Q: What does r2SCAN give for Hg2NbF6 (P-31m)?
A: The calculated band gap is 0.00 eV.

Q: What does PBEsol give for a neutral La vacancy defect (site 3 of 3) in SrLa3Au4 (P4/mmm) (32-atom simulation cell)?
A: The density of states within about 0.4 eV of the Fermi level is 0.785 states/eV per atom.

Task: estimate the HSE06 result for the (001) facet of ordered In0.5Ga0.5S (C2/c) (slab thickness = 11.9 Å).
Answer: calculated band gap 1.78 eV

Q: What does PBEsol give for the (10-11) surface of Co3Si2 (P-3m1) (8.0 Å film)?
A: The work function is 4.75 eV.

Q: What does HSE06 give for the (11-20) facet of IrB3 (P-6m2) (slab thickness = 7.3 Å) (remark: doubtful: it includes the strain energy of another functional's geometry)?
A: The surface energy is 2.04 J/m2.

Q: What does PET-MAD-S 1.6 (machine-learned potential) give for a neutral F vacancy (3-fold site) in CsRbHgF6 (P3m1) (27-atom cell, from the pure elements) (remark: doubtful: the cells may differ in a second way, such as a distortion that only some of them made, so their differences needn't come from the stated change)?
A: The formation energy is 0.42 eV.

Q: What does r2SCAN give for Gd2Te3 (Pnma)?
A: The largest spin moment on one atom is 7.080 μB.

Q: What does HSEsol give for Hg at the Zn position in ordered Hf0.5Ti0.5Zn (Fm-3m) (1/16 substitution)?
A: The density of states within about 0.4 eV of the Fermi level is 0.375 states/eV per atom.

Q: What does HSE12 give for BaPt4In6 (I-42m)?
A: The density of states within about 0.4 eV of the Fermi level is 0.258 states/eV per atom.

Q: What does PBEsol give for Sb at the Pb position (5-fold site) in ordered Cs0.75Na0.25Pb (P21/m) (1/16 substitution) (remark: doubtful)?
A: The substitution energy is -0.16 eV.

Q: What does PBEsol give for PdSn4 (Ccce)?
A: The volume is 23.6 Å³/atom.
Experiment gives it a volume of 23.55 Å³/atom (diffraction).

Task: estimate the LDA result for BaMgGa4 (P6/mmm) (remark: doubtful: it includes the strain energy of another functional's geometry).
Answer: formation energy -0.40 eV/atom

Task: estimate the GAM result for the (110) facet of NbCu2Zn3 (P4/mmm) (slab thickness = 4.0 Å).
Answer: density of states within about 0.2 eV of the Fermi level 0.630 states/eV per atom

Task: estimate the HSEsol+SOC result for the (110) surface of NaTl2AlF6 (Fm-3m) (5.9 Å film).
Answer: calculated smallest direct gap 5.284 eV

Task: estimate the r2SCAN result for Al substituting for Si in ZnIn2SiO6 (R-3) (1 in 4).
Answer: calculated widest gap near the Fermi level 2.432 eV and calculated gap between filled and empty levels 0.000 eV

Q: What does PBEsol give for the (11-20) surface of SrHfP2 (R3m) (5.7 Å film)?
A: The surface energy is 1.24 J/m2.

Task: estimate the r2SCAN result for the (010) surface of In2Au2Sn (P21/m) (9.4 Å film).
Answer: surface energy 0.66 J/m2

Task: estimate the r2SCAN result for La3MnInS7 (P63) (remark: not the ground state).
Answer: volume 24.0 Å³/atom

Q: What does PBEsol give for the (110) facet of Co4PdNi (Amm2) (slab thickness = 6.4 Å)?
A: The surface energy is 2.60 J/m2.

Task: estimate the HSE06 result for Sc at the Bi position (site 2 of 2) in GeBi4Te7 (P-3m1) (1/12 substitution).
Answer: calculated widest gap near the Fermi level 1.158 eV and calculated gap between filled and empty levels 1.158 eV
In the lab, undoped GeBi4Te7 (layered, alternating Bi2Te3 quintuple and GeBi2Te4 septuple layers, PbBi4Te7 type, P-3m1) shows a band gap of 0.17 eV (single crystal, 23 K, ARPES).

Task: estimate the r²SCAN+D3(BJ)-ATM result for a neutral Sc vacancy in YScAuAg (F-43m) (32-atom cell).
Answer: density of states within about 0.4 eV of the Fermi level 0.683 states/eV per atom

Q: What does r2SCAN give for Ge at the Sb position in TiMn2Sb (Fm-3m) (1/8 substitution) (remark: doubtful)?
A: The density of states within about 0.4 eV of the Fermi level is 0.628 states/eV per atom, the spin polarisation near the Fermi level is -30.97 %, the net spin moment of the cell is 36.34 μB and the largest spin moment on one atom is 2.904 μB.

Q: What does LDA give for a neutral Sc vacancy defect (site 2 of 2) in Sc3Te4 (Pbam) (28-atom simulation cell)?
A: The density of states within about 0.4 eV of the Fermi level is 0.201 states/eV per atom.

Q: What does HSE06 give for the (001) surface of YNiAu (P21/c) (3.4 Å film) (remark: doubtful: it includes the strain energy of another functional's geometry)?
A: The surface energy is 1.44 J/m2.

Q: What does HSE06 give for Te at the Sn position in calcium orthostannate (Ca2SnO4) (Pbam) (1/8 substitution)?
A: The lattice constant a is 5.744 Å, the lattice constant b is 9.762 Å, the lattice constant c is 3.277 Å, the mean distance from the doped site to its 6 nearest neighbours is 2.190 Å and the change in volume per atom is 0.847 %.

Q: What does PBEsol give for Ti2CrCN2 (I4mm) (remark: not the ground state)?
A: The density of states within about 0.4 eV of the Fermi level is 0.398 states/eV per atom, the spin polarisation near the Fermi level is 15.55 %, the shear modulus (Hill average) is 191.7 GPa, the Young's modulus (Hill average) is 467.5 GPa, the elastic constant C11 is 529.1 GPa and the elastic constant C12 is 174.5 GPa.

Q: What does r2SCAN give for a neutral Fe vacancy defect (next to 11 Fe and 3 Rh) in Fe7Rh (R-3m) (32-atom simulation cell)?
A: The density of states within about 0.4 eV of the Fermi level is 0.641 states/eV per atom, the spin polarisation near the Fermi level is -53.34 %, the net spin moment of the cell is 78.47 μB and the largest spin moment on one atom is 3.048 μB.

Task: estimate the HSE06 result for TiVAl2 (P4/mmm).
Answer: density of states within about 0.4 eV of the Fermi level 0.452 states/eV per atom

Task: estimate the PBEsol result for a neutral Mo vacancy defect (site 1 of 3) in TaMo3Se4Te4 (Cm) (24-atom simulation cell).
Answer: density of states within about 0.4 eV of the Fermi level 0.514 states/eV per atom

Q: What does HSE06 give for Zn at the Ga position (4-fold site) in Y2PdGa2 (C2/m) (25% Zn substitution)?
A: The density of states within about 0.4 eV of the Fermi level is 0.551 states/eV per atom.

Q: What does PBEsol+DMFT give for manganese distannide (MnSn2) (I4/mcm)?
A: The largest lasting moment of a d shell in the paramagnet is 3.000 μB and the largest instantaneous moment of a d shell is 3.285 μB.

Q: What does HSE06 give for La5Sn2Ge (Pbam) (remark: doubtful: it includes the strain energy of another functional's geometry)?
A: The formation energy is -0.85 eV/atom.